Simulation summary

crystal	space group	case	method	remark	result	observed
Fe-Sn compound Fe3Sn	P6_3/mmc	spins alternating (0001) planes	DFT (PBEsol)	doubtful	length of lattice vector c 4.374 Å	Fe3Sn (Ni3Sn type (D0_19), P63/mmc): a = 5.458, c = 4.361 Å (X-ray diffraction)
Na3VSb2Cl2	Fmm2	-	PET-OMat-S (machine-learned potential)	-	mean atomic volume 27.1 Å^3/atom	-
L12 Ni3Pt	-	-	optB86b-vdW	-	elastic stiffness c44 131.5 GPa; maximum spin magnetic moment on a single atom 0.679 Bohr magnetons	-
cubic cesium lead tribromide	-	-3% uniaxial strain along [110]	DFT (PBEsol)	-	mean atomic volume 40.0 Å^3/atom	unstrained CsPbBr3 (Pm-3m): volume = 40.45 Å³/atom (diffraction)